Formula, Symmetry, Case, Functional, Remark, Result, measured
Al2AsP, "R3m, no. 160", -, MACE-MPA-0 (machine-learned potential), without LO-TO splitting, highest Γ-point phonon frequency 396 cm-1, -
Ga4InN5, "Imm2, no. 44", -, DFT-LDA, -, effective mass of electrons 0.13 m₀, -
Mn3Ru3Sn2, "P4mm, no. 99", -, GGA-PBE, -, net magnetic moment μ 1.05 μB/atom, -
HgS2Zn, "Cm, no. 8", (001) in-plane biaxial strain of +0.8%, PET-MAD-S 1.6+D3(BJ) (machine-learned potential), -, strain energy 0.663 meV per atom; half-trace of the in-plane stress tensor (compression negative) 0.599 GPa, -
hafnium(IV) selenide (HfSe2), "Pa-3, no. 205", -, PBE+D3(BJ), -, mean atomic volume 23.3 Å^3/atom, -
LiO6RbTa2, "Pmm2, no. 25", -, GGA-PBEsol, -, effective mass of electrons 0.46 m₀, -
Se2Te3Zn5, "I-4m2, no. 119", uniaxially strained by +3% along [001], DFT-LDA, -, strain energy 3.030 meV per atom; uniaxial stress (tension positive) 1.317 GPa, -
GeRu2Si, "P21, no. 4", uniaxially strained by +1.5% along [010], HSE06 hybrid DFT, "doubtful: the step to a band edge, which was taken from another method's bands, may not hold here", "calculated direct gap Eg,dir 0.668 eV", "unstrained RuSi0.5Ge0.5 (alloy, P213): band gap 0.2 eV (electrical transport)"
InLuO8Ta2, "P2, no. 3", "(001)-plane biaxial strain: +3%, cell clamped out of plane", rSCAN, doubtful, reciprocal of the direction-averaged inverse hole effective mass 1.901 m₀, -
Ti3Mo5CN7, Cm, -, RPBE, -, DOS within ~0.4 eV of EF 0.406 states/eV per atom, -
AgZr2, "Cmmm, no. 65", -, GGA-PBE, -, DOS within ~0.2 eV of EF 1.526 states/eV per atom, -
Ge6Mo5Pb, "P3m1, no. 156", -, GGA-PBE, -, DOS within ~0.4 eV of EF 0.605 states/eV per atom, -
Al2GaN6Sc3, "Amm2, no. 38", (100) in-plane biaxial strain of +1.2%, GGA-PBEsol, doubtful, effective mass of electrons 0.63 m₀, -
STeW, "P-6m2, no. 187", -, r2SCAN+rVV10, -, mean atomic volume 21.5 Å^3/atom, -
6H-SiC, P63mc, started as P63mc (form 2), GGA-PBEsol, -, energy difference ΔE with respect to the P3m1 phase -534.5 meV per atom, -
GeSn3, "P-4m2, no. 115", (001) in-plane biaxial strain of -0.8%, PW91, -, DOS within ~0.2 eV of EF 0.092 states/eV per atom; strain energy 0.856 meV per atom; half-trace of the in-plane stress tensor (compression negative) -0.520 GPa, -
HfN4Nb2V, "P2/m, no. 10", -, r2SCAN meta-GGA, -, DOS within ~0.2 eV of EF 0.570 states/eV per atom, -
MoN2Ti, "P-6m2, no. 187", -, PET-OMAD-S (machine-learned potential), -, lowest zone-centre optic mode frequency (negative when imaginary) 177.4 cm-1, -
MoTaW2, "P2/m, no. 10", "(001)-plane biaxial strain: +2.25%, cell clamped out of plane", RPBE, -, DOS within ~0.2 eV of EF 0.402 states/eV per atom; mean magnitude of the group velocity on the Fermi surface 7.178 10⁵ m/s, -
GeMgO5Ti, "Amm2, no. 38", (010) in-plane biaxial strain of +1.2%, GGA-PBEsol, -, mean atomic volume 11.2 Å^3/atom, -
cubic perovskite rubidium triiodoplumbate, -, -, PBE+SOC, -, bulk elastic modulus 14 GPa, -
ScMoMnCo, P4mm, -, GGA-PBEsol, -, formation energy per atom -0.04 eV atom⁻¹, -
AlBi6Tl5, "I4/mmm, no. 139", -, GGA-PBEsol, -, mean atomic volume 29.2 Å^3/atom, -
AsCoPPd, "Pmm2, no. 25", -, r2SCAN meta-GGA, -, crystal density 7.764 g/cm³; average nearest-neighbor distance ⟨dNN⟩ 2.350 Å; lattice parameter along the a axis 3.448 Å; unit-cell parameter b 5.507 Å; length of lattice vector c 6.111 Å; mean bond length between the Pd site and its 8 nearest neighbours 2.591 Å, -